{"formula": "hexagonal close-packed elemental ruthenium", "case": "under uniaxial strain of -2% in the [1-100] direction", "xc": "r²SCAN", "theoretical band gap E_g [eV]": 0.00, "measured": "unstrained Ru (hexagonal, P63/mmc): band gap 0 eV (a metal, no gap)"}
{"formula": "rhombohedral Ba2BiTaO6", "xc": "r²SCANh", "theoretical band gap E_g [eV]": 3.57, "measured": "Ba2BiTaO6 (R-3): band gap 3.2 eV (film, 40 nm, optical absorption)"}
{"formula": "Tl2Ga2S3Se", "sg": "Cm", "xc": "PBEsol", "theoretical band gap E_g [eV]": 1.42}
{"formula": "LaAg2InO4", "sg": "P-3m1", "xc": "r²SCAN", "theoretical band gap E_g [eV]": 0.91}
{"formula": "HfV2S3Se3", "sg": "P3m1", "xc": "PBEsol+DMFT", "theoretical band gap E_g [eV]": 0.00}
{"formula": "BiSeO", "sg": "I4/mmm", "case": "[001] axis strained by +2%, remaining dimensions unchanged", "xc": "BLYP", "theoretical band gap E_g [eV]": 0.48}
{"formula": "RbAu", "sg": "P-6m2", "case": "on the lattice of CsAu", "xc": "HSE06", "theoretical band gap E_g [eV]": 2.28}
{"formula": "Zr2Nb2CoIrSi4", "sg": "C222", "xc": "HSE12s", "theoretical band gap E_g [eV]": 0.00}
{"formula": "CrCu3Se4", "sg": "P-43m", "xc": "PBEsol+DMFT", "theoretical band gap E_g [eV]": 0.00}
{"formula": "ordered Cd0.5Hg0.5S", "sg": "P-4m2", "xc": "HSE06", "theoretical band gap E_g [eV]": 1.14}
{"formula": "MoNi6Al", "sg": "P4/mmm", "xc": "PBEsol+SOC", "theoretical band gap E_g [eV]": 0.00}
{"formula": "KNa3TiS4", "sg": "P-43m", "xc": "HSE06", "theoretical band gap E_g [eV]": 3.81}
{"formula": "Ti2TaNbCu8", "sg": "C2/m", "case": "(010)-plane biaxial strain: -1%", "xc": "HSE06", "theoretical band gap E_g [eV]": 0.00}
{"formula": "YSc2InN4", "sg": "R3m", "xc": "HSE06", "theoretical band gap E_g [eV]": 1.76}
{"formula": "NbNiCd", "sg": "F-43m", "xc": "TPSS", "theoretical band gap E_g [eV]": 0.00}
{"formula": "SrCaAuSb", "sg": "F-43m", "case": "at the lattice parameters of SrCaAuBi", "xc": "HSE06", "theoretical band gap E_g [eV]": 0.67}